Computed values

1. KAgZrS3 [Cmcm], elements: metals: DFT-r2SCAN formation energy of the most stable exchange antisite pair 0.48 eV
2. La₇Cu₁₆CoO₃₂ [P1]: DFT-HSE06 formation energy -1.53 eV atom⁻¹
3. tetragonal iron(II) sulfide: r2SCAN+rVV10 exfoliation energy normalised by in-plane area 20.7 meV/Å², non-dispersion part of the exfoliation energy 4.97 meV/Å²
4. Bi2Ga4O9 [Pbam]: DFT-r2SCAN modulus of rigidity 57 GPa, Young's modulus 145 GPa
5. (110)-oriented ZrNbN₂ surface [P4/mmm]: DFT-r2SCAN surface energy σ 1.38 J m-2
6. HgBeTe₂ [I4̄2d], silver replacing mercury: a hydrogen-like model (on r2SCAN+rVV10's band mass) (remark: a hydrogen-like estimate) acceptor ionization energy ΔEA from the valence band edge 0.02 eV, deepest defect transition level, from the nearer of the VBM and CBM 0.02 eV
7. BiGeTe₃ [P3̄1m]: r2SCAN+rVV10 modulus of rigidity 13 GPa, Young's modulus 33 GPa
8. NiSi₆₄ [R3̄m]: r2SCANh cell volume per atom 19.9 A^3/atom
9. AsTe₇S₁₆ [R3̄m]: HSE06+D3 formation energy 0.15 eV atom⁻¹
10. CsCl-type TmCd [Pm-3m]: derived from r2SCAN, and from the RPA on the lowest face (on RPBE's orbitals, with r2SCAN's relaxation) Rice–Thomson ratio μb/γ (b = atomic spacing, γ = RPA surface energy) 7.68
11. (0001)-oriented ZnSnBiSb surface [R3m]: RPBE surface energy σ 0.14 J m-2
12. CdV₄O₁₀ [P1̄]: r2SCAN+U (remark: the magnetic order is undecided) largest site-resolved magnetic moment 0.67 μ_B, saturation magnetisation μ_0M_s 0.13 T, energy by which FM order is favored over the best competing order 0.0 meV per magnetic atom
13. (100)-oriented TiVC surface [I4̄2d]: DFT-PBEsol vacuum work function 3.56 eV
14. (111)-oriented dihafnium silicide surface [I4/mcm]: DFT-r2SCAN vacuum work function 3.83 eV
15. LuYO₂(O₂) [Cm]: PBEsol ΔSCF, scaled to measurement estimated energy of the first Ce³⁺ 4f–5d absorption band 2.94 eV
16. (221)-oriented Hf₂TaSi₂ surface [P4/mbm]: DFT-r2SCAN surface energy σ 2.45 J m-2
17. L12 CoPt₃: r2SCAN+rVV10 volumetric mass density 18.66 g cm⁻³, energy relative to competing phases -2 meV/atom, cohesive energy Ec 5.97 eV atom⁻¹, total density of states (TDOS) at EF 0.79 per eV per atom
18. Cu2ZnSnTe2Se2 [C2], (22-1) surface: r2SCAN+rVV10 surface energy σ 0.49 J m-2
19. NbP [Fm-3m], no spin: DFT-r2SCAN cell volume per atom 16.2 A^3/atom
20. Pd5TlP [P4/mmm]: DFT-r2SCAN formation energy -0.45 eV atom⁻¹
21. BaSrLa₄O₈ [Pmc2₁]: DFT-r2SCAN magnetization M 0.00 μB per atom
22. C3S2 [Cmce], (203) surface: r2SCAN+rVV10 surface energy σ 0.13 J m-2
23. (110)-oriented Co₅Ir₃ surface [C2/c]: DFT-r2SCAN surface energy σ 2.57 J m-2
24. chromium diboride [Immm], ISPIN = 1: DFT-r2SCAN volumetric mass density 5.48 g cm⁻³, cohesive energy Ec 5.52 eV atom⁻¹, total density of states (TDOS) at EF 0.753 per eV per atom; vs experiment: CrB2 (P6/mmm): density = 5.2 g/cm³ (ceramic, bulk density)
25. TaV₂C₂ [R3̄m]: DFT-PBEsol volumetric mass density 9.36 g cm⁻³, energy relative to competing phases 64 meV/atom, total density of states (TDOS) at EF 0.51 per eV per atom
26. AgCuCdSiTe₄ [I4̄]: DFT-HSE06 calculated minimum direct energy gap 1.49 eV, calculated band gap including spin-orbit coupling 1.28 eV, volumetric mass density 5.70 g cm⁻³, energy relative to competing phases -5 meV/atom
27. MgZn2-type KAu₂: DFT-r2SCAN formation energy -0.34 eV atom⁻¹
28. monoclinic lanthanum oxyorthosilicate: DFT-HSE06 calculated minimum direct energy gap 6.30 eV
29. FeB-type LaSi [Pnma], (110) surface: DFT-r2SCAN vacuum work function 2.80 eV
30. V2CAs [P63/mmc], (10-10) surface: DFT-r2SCAN vacuum work function 4.67 eV
31. RhIn₃₁Sb₃₂ [P4̄3m]: DFT-HSE06 calculated Eg 0.00 eV
32. Y2PdAs2 [P63mc], (10-10) surface: DFT-r2SCAN vacuum work function 3.91 eV